Calculated properties

## InAl2Bi3 (I-4m2, #119)
HSE06 results
calculated E_gap: 0.00 eV

## Bi2WO6 (Aea2, #41), uniaxially strained by +0.8% along [001]
SevenNet-0 (machine-learned potential) results
average volume per atom: 14.6 Å³ per atom
observed: unstrained Bi2WO6 (Pca21): volume 13.53 Å³/atom (296 K, diffraction)

## K3As5O9 (P31m)
r²SCAN results
average volume per atom: 19.8 Å³ per atom

## Tc2Al (I4/mmm), -2.25% uniaxial strain along [001]
RPBE results
electronic density of states near the Fermi level (within about 0.2 eV): 0.548 states/eV per atom
Fermi-surface average of vF: 4.401 10⁵ m/s